Simulation summary

Calculations on RbBiIn2Cl6 [R3] with HSE06 yield a theoretical band-gap energy of 3.85 eV.

Calculations on GeSb$_2$S$_4$ [R$\bar{3}$m] (-2% biaxial strain in the (0001) plane) with r²SCAN+rVV10 yield a V/N of 22.5 A^3/atom.

With r2SCAN, we obtain for NaAlS2 [C2] (on the lattice of NaAlSe2) a total (electronic + ionic) dielectric constant of 4.7.

With r2SCAN, we obtain for TiRhCu [C2/c] (+4.5% biaxial strain in the (010) plane, other dimensions held) (remark: without LO-TO splitting) an ω$_{max}$(Γ) of 236 cm-1.

Calculations on TiRhCuSn [F$\bar{4}$3m] with MACE-MPA-0 (machine-learned potential) (remark: without LO-TO splitting) yield an ω$_{max}$(Γ) of 190 cm-1.

Calculations on ZnIn2SiO6 [R3] with r2SCAN yield a theoretical smallest direct gap of 2.725 eV.

With r²SCAN0, we obtain for BiCuSeO [P4/nmm] (+0.75% biaxial strain in the (001) plane) (remark: doubtful) a theoretical band-gap energy of 2.04 eV. In the lab, unstrained BiCuSeO (P4/nmm) shows a band gap of 0.82 eV (powder, infrared diffuse reflectance).

Calculations on MgGa$_2$SiN$_4$ [I$\bar{4}$2m] (at 6 GPa) with r2SCAN yield a V/N of 10.6 A^3/atom.

Calculations on CdZrNi2 [P4/mmm] with GAM yield a direction-averaged ρλ of 10.05 10⁻¹⁶ Ω m², a product of resistivity and electron mean free path in the ab plane of 10.90 10⁻¹⁶ Ω m², a ρ$_{0λ}$ along c of 8.688 10⁻¹⁶ Ω m², a Poisson's ratio (Hill) of 0.284, a longitudinal sound speed in the polycrystalline material of 4.602 km s⁻¹ and a v$_t$ (polycrystal) of 2.528 km s⁻¹.

With EAM (force field), we obtain for Pt$_7$Au [Fm$\bar{3}$m] (remark: without LO-TO splitting) an ω$_{max}$(Γ) of 159 cm-1.

Calculations on sinoite (disilicon dinitride oxide) (+1.12% shear strain between [001] and [100]) with PET-OMat-S (machine-learned potential) yield an energy difference ΔE with respect to the unstrained lattice of 0.269 meV atom⁻¹ and a τ$_{shear}$ of 0.646 GPa.

Calculations on InGaAlBN$_4$ [I$\bar{4}$] with HISS yield a V/N of 10.2 A^3/atom.

Calculations on ordered Hf$_{0.5}$Zr$_{0.5}$O$_2$ [Pmn2$_1$] (+3% uniaxial strain along [100]) with PET-OMAD-S (machine-learned potential) yield an energy difference ΔE with respect to the unstrained lattice of 6.625 meV atom⁻¹ and a uniaxial normal stress (compression negative) of 7.091 GPa.

Calculations on LaTaO$_4$ (lanthanum tantalate) [I4$_1$/a] with r2SCAN yield a theoretical band-gap energy of 5.21 eV.

Calculations on Mn2SnO4 [Cmmm] with PBEsol yield an average electron effective mass of 0.35 m0.

Calculations on TaMo$_5$ [Cmmm] with r2SCAN yield a D(E) averaged from about 0.2 eV below to about 0.2 eV above E$_F$ of 0.478 states/eV per atom, a direction-averaged Drude plasma frequency of 6.968 eV and a direction-averaged ρλ of 8.527 10⁻¹⁶ Ω m².